DFT (LDA) run on rhombohedral PbHfO3 in R3m, no. 160, -2.25% (0001) biaxial strain finished: volume = 13.4 Å³ per atom [experiment: unstrained PbHfO3 (Pbam): volume 14.12 Å³/atom (diffraction)]
DFT-HSE06 run on cubic VS2 in Pa-3, no. 205 finished: volume = 17.3 Å³ per atom
DFT-HSE06 run on rhombohedral ScNbP2 in R-3m, no. 166 finished: volume = 16.9 Å³ per atom
BEEF-vdW run on orthorhombic HfRu2Ga in Immm, no. 71 finished: volume = 15.5 Å³ per atom
MS2 run on hexagonal HfPdGe in P63mc, no. 186 finished: volume = 17.0 Å³ per atom
PET-OMat-S (machine-learned potential) run on tetragonal AuIn2Sn in I-4m2, no. 119 finished: volume = 24.4 Å³ per atom
SOGGA run on orthorhombic La3ZnCd in Cmcm, no. 63 finished: volume = 27.5 Å³ per atom
HSE06+D3(BJ) run on monoclinic Mo2S2SeTe in Cm, no. 8, +2% (100) biaxial strain finished: volume = 19.1 Å³ per atom
DFT-PBEsol run on orthorhombic MgSnO3 in Pnma, no. 62 finished: volume = 11.0 Å³ per atom
PET-OMat-S (machine-learned potential) run on monoclinic Ba2SrNiO4 in C2/c, no. 15 finished: volume = 18.2 Å³ per atom
r²SCAN+D4 run on rhombohedral Mg3ZnSTe3 in R3m, no. 160 finished: volume = 29.2 Å³ per atom
SOGGA run on monoclinic SrGe in P21/m, no. 11 finished: volume = 27.7 Å³ per atom [experiment: SrGe (Cmcm): volume 28.46 Å³/atom (diffraction)]
SevenNet-l3i5 (machine-learned potential) run on orthorhombic SrB2O4 in Cccm, no. 66 finished: volume = 11.1 Å³ per atom [experiment: SrB2O4 (Pbcn): volume 12.26 Å³/atom (293 K, diffraction)]
DFT-PBEsol run on cubic RuCu2Ti in F-43m, no. 216 finished: volume = 13.0 Å³ per atom
DFT-r2SCAN run on Mg3BeSe2Te2 in R3m finished: volume = 27.1 Å³ per atom
PET-MAD-S 1.6 (machine-learned potential) run on monoclinic SrV2O6 in C2/m, no. 12, pressure: 6 GPa finished: volume = 12.2 Å³ per atom [experiment: SrV2O6 (Pnma) at ambient pressure: volume 12.49 Å³/atom (diffraction)]